DFT results

[PET-OMAD-S (machine-learned potential)] cubic perovskite ScRh3B: volume per atom = 13 Å³ per atom [experiment: volume 13.56 Å³/atom (diffraction)]
[DFT-PBE] B2 ScAl [Pm-3m]: volume per atom = 19 Å³ per atom
[DFT-r2SCAN] ZrCoBi [F-43m]: volume per atom = 20 Å³ per atom
[r2SCAN+D3(BJ)] HgZn2S3 [P3m1]: volume per atom = 21 Å³ per atom
[DFT (LDA)] niccolite (nickel arsenide), -1% equibiaxial strain in (0001): volume per atom = 13 Å³ per atom [experiment: unstrained NiAs (P63/mmc): volume 14.07 Å³/atom (diffraction)]
[DFT-PBEsol] half-Heusler lithium zinc phosphide, P = 6 GPa: volume per atom = 14 Å³ per atom [experiment: LiZnP (F-43m) at ambient pressure: volume 16.08 Å³/atom (diffraction)]
[DFT-r2SCAN] B2 cobalt aluminide, +1% axial strain in the [001] direction: volume per atom = 11 Å³ per atom
[PET-OMAD-S (machine-learned potential)] ordered In0.5Al0.5N [P3m1]: volume per atom = 13 Å³ per atom
[DFT-r2SCAN] Ag2InGe [P4/mmm]: volume per atom = 19 Å³ per atom
[GFN1-xTB (tight binding)] CuPt-ordered InAlP2 [R3m]: volume per atom = 24 Å³ per atom
[DFT-PBE] fcc Ir [Fm-3m], +1.5% biaxial strain in the (001) plane: volume per atom = 15 Å³ per atom [experiment: unstrained Ir (Fm-3m): volume 14.15 Å³/atom (diffraction)]
[DFT-PBEsol] Nb2Si [P-3m1]: volume per atom = 17 Å³ per atom
[PET-OMat-S (machine-learned potential)] CoW2 [Fm-3m]: volume per atom = 16 Å³ per atom
[rSCAN] alpha-GeTe [R3m]: volume per atom = 28 Å³ per atom [experiment: GeTe (Fm-3m): volume 27.27 Å³/atom (diffraction)]
[PET-OMat-S (machine-learned potential)] rhombohedral antimony: volume per atom = 32 Å³ per atom [experiment: volume 30.14 Å³/atom (diffraction)]
[PET-MAD-S 1.6 (machine-learned potential)] TaWGe4 [P4/mmm]: volume per atom = 15 Å³ per atom